NaAgBr2 (P4/mmm, tetragonal) by AM05 → directional harmonic mean hole mass ⟨1/mh*⟩⁻¹ 0.586 m0
SrGaSiH (P3m1, trigonal), +2% (0001) biaxial strain by r²SCAN+D3(BJ) → directional harmonic mean hole mass ⟨1/mh*⟩⁻¹ 0.662 m0, E(ε) − E(0) 7.380 meV atom⁻¹, average in-plane normal stress (+ tensile, − compressive) 3.337 GPa
HfNiGe (F-43m, cubic) by GGA-PBEsol → directional harmonic mean hole mass ⟨1/mh*⟩⁻¹ 0.532 m0, modulus of rigidity (Hill average) 91.00 GPa, E_Hill 229.4 GPa, c11 275.4 GPa, c12 101.8 GPa
Ge2STe (R3m), -0.75% biaxial strain in the (0001) plane by rev-vdW-DF2 → directional harmonic mean hole mass ⟨1/mh*⟩⁻¹ 0.223 m0, modulus of rigidity (Hill average) 27.62 GPa, E_Hill 67.71 GPa, c11 103.1 GPa, c12 28.81 GPa
GaAl2PAs2 (Cm, monoclinic) by r²SCAN → directional harmonic mean hole mass ⟨1/mh*⟩⁻¹ 0.255 m0
PbS (P63/mmc, hexagonal) by SCAN → directional harmonic mean hole mass ⟨1/mh*⟩⁻¹ 0.280 m0; vs experiment: PbS (Fm-3m): hole mass 0.1 m_e
NaSbF6 (Fm-3m), +1.5% uniaxial strain along [111] by r²SCAN (remark: doubtful) → directional harmonic mean hole mass ⟨1/mh*⟩⁻¹ 4.845 m0
rock salt NaBr (Fm-3m, cubic), -0.5% (110) biaxial strain by GGA-PBEsol → directional harmonic mean hole mass ⟨1/mh*⟩⁻¹ 0.952 m0, E(ε) − E(0) 0.176 meV atom⁻¹, average in-plane normal stress (+ tensile, − compressive) -0.204 GPa
CaMg2Bi2 (P-3m1, trigonal) by WC → directional harmonic mean hole mass ⟨1/mh*⟩⁻¹ 0.096 m0; vs experiment: hole mass 0.46 m_e (single crystal, density-of-states mass from room-temperature Seebeck and Hall data)
KLiTe (P4/nmm), at 1 GPa by mBJ+SOC (remark: doubtful) → directional harmonic mean hole mass ⟨1/mh*⟩⁻¹ 0.824 m0
HgBeS2 (R3m) by LDA → directional harmonic mean hole mass ⟨1/mh*⟩⁻¹ 0.313 m0, modulus of rigidity (Hill average) 30.07 GPa, E_Hill 79.65 GPa, c11 100.6 GPa, c12 46.48 GPa
cuprite (Cu2O), -1.5% biaxial strain in (001), no Poisson relaxation by SCAN → directional harmonic mean hole mass ⟨1/mh*⟩⁻¹ 0.383 m0, E(ε) − E(0) 6.172 meV atom⁻¹, average in-plane normal stress (+ tensile, − compressive) -4.448 GPa; vs experiment: unstrained Cu2O (Pn-3m): hole mass 0.7 m_e
zinc-blende BeS (F-43m), at 9 GPa by PBE+D4 → directional harmonic mean hole mass ⟨1/mh*⟩⁻¹ 0.440 m0
ferroelectric NaNO2, +1% (010) biaxial strain by r²SCAN (remark: doubtful) → directional harmonic mean hole mass ⟨1/mh*⟩⁻¹ 8.750 m0
Ba2AlTaO6 (Fm-3m, cubic) by GGA-PBEsol (remark: doubtful) → directional harmonic mean hole mass ⟨1/mh*⟩⁻¹ 1.179 m0
LiF by GGA-PBE (remark: doubtful) → directional harmonic mean hole mass ⟨1/mh*⟩⁻¹ 2.394 m0